- HgGeS (space group P3m1): r2SCAN+rVV10 and r2SCAN C11 64.8 GPa, C12 18.4 GPa, C13 13.7 GPa, C33 27.7 GPa, C44 2.1 GPa, C14 -3.1 GPa
- ScAl7N8 (space group Cm): r2SCAN lattice vibrational free energy at 50 K 94 meV atom⁻¹, lattice vibrational free energy at 100 K 94 meV atom⁻¹, lattice vibrational free energy at 200 K 91 meV atom⁻¹, lattice vibrational free energy at 298 K 82 meV atom⁻¹, lattice vibrational free energy at 600 K 26 meV atom⁻¹, lattice vibrational free energy at 1000 K -100 meV atom⁻¹
- SrMnGe2O6 (space group C2/c), evaluated at temperature T = 300 K: r2SCAN+U cubic anharmonicity of the forces at classical thermal amplitudes as a percentage of the harmonic term 16, four-phonon scattering as a percentage of all scattering of heat-carrying phonons 5, 100 × κ_C/(κ_P + κ_C) 9
- CaPtIrO6 (space group P-31c): r2SCAN ΔE_f -1.3 eV/atom
- PdTeI (space group P42/mmc): r2SCAN bulk resistivity at room temperature 69 μΩ-cm
- w-boron monoarsenide: r2SCAN ε_∞ 9.15, ionic permittivity 0.06, refraction index 3.02, linear birefringence 0.102, sub-bandgap reflectance 0.253, electronic polarizability α_e 4.77 Å³ per formula unit [measured: BAs (F-43m): refractive index 3.04 (at 908 nm, Fabry-Perot interference)]
- Ca2ZrTiSi2O10 (space group P-1), hole carriers: HSE06 + spin-orbit coupling max. power factor/τ (T = 300 K) 11 ×10¹⁰ W/(m K² s), max. power factor/τ (T = 600 K) 23 ×10¹⁰ W/(m K² s), max. power factor/τ (T = 900 K) 28 ×10¹⁰ W/(m K² s)
- NdHo3S6 (space group P21/m), evaluated at temperature T = 600 K: r2SCAN lattice contribution to the thermal conductivity 1.8 W m-1 K-1, lattice thermal conductivity without isotope scattering 1.8 W m-1 K-1, lattice thermal conductivity of a polycrystal with 100 nm grains 1.4 W m-1 K-1, lattice heat diffusivity 1.0 mm²/s, heat capacity at constant volume (C_v) 1.74 MJ/(m³ K), heat-capacity-weighted relative anharmonic linewidth (% of phonon frequency) 3.8
- CaZn2 (space group P63/mmc): r2SCAN a-axis plasma energy 4.7 eV, ω_p (E ∥ c) 4.7 eV
- BaAu2SiSe4 (space group I222): r2SCAN powder d_eff 10.7 pm/V, d_max for E(2ω) ∥ E(ω) 14.7 pm/V, Miller's delta 0.054 pm/V
- CaCuP (space group P63/mmc): r2SCAN mean on-site force constant Φ_ii of Ca 79 N/m, mean on-site force constant Φ_ii of Cu 99 N/m, mean on-site force constant Φ_ii of P 132 N/m
- BaSrCuGeSi2 (space group Fmmm): r2SCAN electron-phonon coupling strength 0.15, percentage of the electron-phonon coupling constant λ from the three lowest branches 8 %, superconducting transition temperature 0.00 K, superconducting critical temperature T_c (anisotropic calculation) 0.00 K, renormalized Sommerfeld coefficient γ_0(1 + λ_ep) 2.3 mJ/(K² mol of formula units), total DOS at the Fermi level (both spins) 0.14 per eV per atom
- Rb2PbCr2O8 (space group R-3m), electrons: HSE06 + spin-orbit coupling thermopower S with 1e+18 carriers/cm³ at 600 K -665 uV/K, thermopower S with 1e+19 carriers/cm³ at 600 K -467 uV/K, thermopower S with 1e+20 carriers/cm³ at 600 K -269 uV/K, thermopower S with 1e+21 carriers/cm³ at 600 K -86 uV/K
- Ag2HgGeTe2Se2 (space group C2), hole carriers: r2SCAN + spin-orbit coupling (remark: The undoped crystal's own electrons and holes change the coefficient by 10 μV/K or more up to 10¹⁸ per cm³ at 300 K, up to 10¹⁹ at 600 K and up to 10²⁰ at 900 K, and the second set's often at heavier doping and lower temperature too. Those values, of which some even have their sign reversed, hang on the gap, and on giving electrons and holes the same relaxation time. r2SCAN usually makes a gap too narrow. HSE06 gives these bands a gap of 0.46 eV) thermopower S with 1e+18 carriers/cm³ at 600 K -83 uV/K, thermopower S with 1e+19 carriers/cm³ at 600 K 220 uV/K, thermopower S with 1e+20 carriers/cm³ at 600 K 216 uV/K, thermopower S with 1e+21 carriers/cm³ at 600 K 104 uV/K
- gamma-Ba4Ta2O9 (space group P63/m), hole carriers: r2SCAN + spin-orbit coupling (remark: The holes are so heavy that they may hop rather than move in bands, which the calculation assumes) max. power factor/τ (T = 300 K) 10 ×10¹⁰ W/(m K² s), max. power factor/τ (T = 600 K) 11 ×10¹⁰ W/(m K² s), max. power factor/τ (T = 900 K) 11 ×10¹⁰ W/(m K² s)
- CuPO3 (space group R-3), electron carriers: r2SCAN + spin-orbit coupling thermopower S with 1e+18 carriers/cm³ at room temperature -486 uV/K, thermopower S with 1e+19 carriers/cm³ at room temperature -291 uV/K, thermopower S with 1e+20 carriers/cm³ at room temperature -118 uV/K, thermopower S with 1e+21 carriers/cm³ at room temperature -25 uV/K
- MgBeSi2P4 (space group I-4): r2SCAN + spin-orbit coupling undoped conductivity σ divided by scattering time τ at 900 K 0.00063 ×10¹⁸ per Ω m s
- huntite-type yttrium gallium borate (space group R32), evaluated at temperature T = 300 K: r2SCAN median mean free path (MFP) of heat-conducting phonons 11 nm, median speed of heat-carrying phonons 3.1 km s⁻¹, thermal-conductivity-weighted median phonon lifetime 3.4 ps
- Mg3NF3 (space group Pm-3m), at 300 K: r2SCAN median mean free path (MFP) of heat-conducting phonons 34 nm, median speed of heat-carrying phonons 4.6 km s⁻¹, thermal-conductivity-weighted median phonon lifetime 7.0 ps
- MgGe2Se3 (space group Immm), electron carriers: HSE06 + spin-orbit coupling thermopower S with 1e+18 carriers/cm³ at room temperature -423 uV/K, thermopower S with 1e+19 carriers/cm³ at room temperature -247 uV/K, thermopower S with 1e+20 carriers/cm³ at room temperature -136 uV/K, thermopower S with 1e+21 carriers/cm³ at room temperature -47 uV/K
- NbVO4 (space group C2/m): r2SCAN+U centroid of the Nb-projected phonon DOS 267 cm^-1, centroid of the V-projected phonon DOS 294 cm^-1, centroid of the O-projected phonon DOS 437 cm^-1
- DyCuGe (space group P63mc): r2SCAN + spin-orbit coupling (remark: The undoped crystal's own electrons and holes change the coefficient by 10 μV/K or more up to 10²¹ per cm³ at 300 K, up to 10²¹ at 600 K and up to 10²¹ at 900 K, and the second set's often at heavier doping and lower temperature too. Those values, of which some even have their sign reversed, hang on the overlap, and on giving electrons and holes the same relaxation time. r2SCAN can close a real gap. In the DFT code and without spin-orbit coupling, HSE06 gives these bands no gap) intrinsic carrier concentration at room temperature 5.8e+20 cm⁻³, intrinsic carrier concentration at 600 K 6.4e+20 cm⁻³, intrinsic carrier concentration at 900 K 7.3e+20 cm⁻³
- defect chalcopyrite zinc indium selenide: r2SCAN and r2SCAN+rVV10 (remark: signs depend on the cell's orientation) optical-phonon contribution to the Pockels tensor element r63 0.82 pm/V, optical-phonon contribution to the Pockels tensor element r41 0.28 pm/V, optical-phonon contribution to the Pockels tensor element r51 0.26 pm/V, optical-phonon contribution to the Pockels tensor element r13 0.14 pm/V
- Sc4AsP3 (space group Cmmm): r2SCAN electron-phonon coupling strength 0.11, percentage of the electron-phonon coupling constant λ from the three lowest branches 10 %, superconducting transition temperature 0.00 K, superconducting critical temperature T_c (anisotropic calculation) 0.00 K, renormalized Sommerfeld coefficient γ_0(1 + λ_ep) 2.2 mJ/(K² mol of formula units), total DOS at the Fermi level (both spins) 0.10 per eV per atom